Calculated properties

| Crystal | Symmetry | observed | Functional | Remark | Atomic volume [Å³ per atom] |
|---|---|---|---|---|---|
| Si2CGe | R3m, rhombohedral | - | MACE-MPA-0 (machine-learned potential) | - | 16 |
| 2H-SnS2 | P-3m1 | - | rVV10 | - | 24 |
| Si | Ia-3 | volume 18.26 Å³/atom (diffraction) | PBE | - | 19 |
| FeGa3 (iron trigallide) | P42/mnm, tetragonal | volume 16.12 Å³/atom (diffraction) | PET-OMat-S+D3(BJ) (machine-learned potential) | - | 16 |
| AlSb (aluminum antimonide) | - | volume 28.86 Å³/atom (diffraction) | PBEsol | doubtful | 29 |
| CsKBi2O6 | Fm-3m | - | MACE-MPA-0 (machine-learned potential) | - | 17 |
| ordered Hf0.5Ti0.5O2 | P21, monoclinic | - | MACE-MPA-0 (machine-learned potential) | - | 11 |
| A15 triniobium aluminide | - | - | r²SCAN | - | 17 |
| ordered In0.5Ga0.5P | Cm, monoclinic | - | PBEsol | - | 23 |
| ordered Sn0.25Ge0.125Si0.625 | P1, triclinic | - | PBE | - | 24 |
| half-Heusler ScAuSn | F-43m, cubic | volume 22.04 Å³/atom (diffraction) | PBE | - | 23 |
| fcc ruthenium | - | Ru (P63/mmc): volume 13.55 Å³/atom (diffraction) | SevenNet-0 (machine-learned potential) | - | 14 |
| ordered ZnS0.5Se0.5 | R3m, rhombohedral | - | Stillinger-Weber (force field) | - | 21 |
| Hf2TiC3 | Cmmm, orthorhombic | - | PET-OMat-S (machine-learned potential) | - | 12 |
| zinc-blende tin carbide | - | - | PBEsol | - | 16 |
| cubic VFeSb | - | - | SevenNet-0 (machine-learned potential) | - | 16 |